DFT results

With DFT-HSE06, we obtain for Bi₂Al₄O₉ in Pbam, #55 a calculated band gap of 4.2 eV.
Calculations on aluminum arsenate (AlAsO₄) in P3₁21, #152 with DFT-HSE06 yield a calculated band gap of 6.3 eV.
With DFT-HSE06, we obtain for SrSiTeO₆ in P312, #149 a calculated band gap of 5.6 eV.
Calculations on Nb3N2 in R-3c with r²SCAN+rVV10 yield a calculated band gap of 0.0 eV.
With DFT-HSE06, we obtain for Sm2SiO4Se in Pbcm (remark: 4f levels left out) a calculated band gap of 3.7 eV.
With DFT-HSE06, we obtain for Mg4TeS3 in Pm-3m a calculated band gap of 2.7 eV.
Calculations on Ge3TeSe2 in P3m1 with DFT-HSE06 yield a calculated band gap of 0.7 eV.
Calculations on potassium metaphosphate (KPO₃) in P2₁/c, #14 (without spin polarization) with DFT-HSE06 yield a calculated band gap of 6.9 eV.
With DFT-HSE06, we obtain for tetragonal trirutile CrTa₂O₆ a calculated band gap of 1.0 eV.
With DFT-HSE06, we obtain for sulvanite-type copper vanadium selenide a calculated band gap of 1.7 eV.
Calculations on wurtzite beryllium oxide in P6₃mc, #186 with DFT-HSE06 yield a calculated band gap of 9.5 eV. As measured, it has a band gap of 10.6 eV (wurtzite).
With DD-r²SCANH with spin-orbit coupling, we obtain for ordered AgGaSe₀.₅S₁.₅ in C2, #5 a calculated band gap of 2.3 eV.